- ScAl2Si2 (P-3m1): PET-OMAD-S (machine-learned potential) volume per atom 18.1 A^3/atom
- CaCo2Si2 (I4/mmm), +2% uniaxial strain parallel to [110]: r2SCAN meta-GGA (remark: without LO-TO splitting) ω_max(Γ) 393 cm⁻¹
- BaRh2O6 (P-31m): r2SCAN meta-GGA stiffness matrix element C44 29.77 GPa, Poisson's ratio from the Hill-averaged bulk and shear moduli 0.340, aggregate compressional wave velocity VP 5.030 km/s, aggregate shear-wave velocity VS 2.476 km/s, Debye temperature from elastic wave velocities 337.9 K
- MnAu4 (C2/m): GGA-PBEsol (remark: not the ground state) theoretical density 17.01 g/cm³, mean nearest-neighbour (NN) spacing 2.812 Å, cell length a 9.122 Å, unit-cell edge length b 3.943 Å, cell length c 6.460 Å, conventional-cell β 134.9 °; vs observed: MnAu4 (ordered tetragonal, I4/m): density 16.7 g/cm³
- ZrAsSe (Immm): r2SCAN meta-GGA theoretical density 6.568 g/cm³, mean nearest-neighbour (NN) spacing 2.656 Å, cell length a 3.686 Å, unit-cell edge length b 5.232 Å, cell length c 12.86 Å, average of the 6 shortest interatomic distances from the As site 2.775 Å
- scheelite-type zirconium orthogermanate, -0.75% (001) biaxial strain: HSE06 hybrid DFT lowest ω_opt(Γ) (< 0 if imaginary) 169.9 cm⁻¹
- CaNi4O8 (R-3m): r2SCAN meta-GGA volume per atom 11.9 A^3/atom
- ZnScGaS3Te (P1): MACE-MPA-0+D3(BJ) (machine-learned potential) bulk modulus 39 GPa
- SnTiO3 (P21/m): rVV10 (remark: without LO-TO splitting) ω_max(Γ) 751 cm⁻¹; vs observed: SnTiO3 (R-3): highest zone-centre phonon 706 cm⁻¹ (powder, 300 K, Raman)
- In6LuScO2 (Fm-3m): rMS-RPBEl volume per atom 21.7 A^3/atom
- BeZn4Se2Te3 (Cm), pressurized to 2 GPa: GGA-PBEsol (remark: doubtful) direction-averaged optical dielectric constant 8.188, n_avg (long-wavelength limit, mean over directions) 2.861
- Cs2PdH3Cl (Amm2): r2SCAN meta-GGA hole effective mass (harmonic mean over directions) 1.320 m_e
- CsRb3S2 (P-4m2): HSEsol (remark: without LO-TO splitting) ω_max(Γ) 184 cm⁻¹
- Ag4SnBi (P4/mmm): AM05 formation energy 0.05 eV/atom
- MgAg2GeSSe3 (Cm): MACE-MPA-0 (machine-learned potential) bulk modulus 45 GPa
- silver aluminum disulfide (R-3m): PBEsol+D3 calculated VBM–CBM gap 1.53 eV; vs observed: AgAlS2 (chalcopyrite, I-42d): band gap 3.13 eV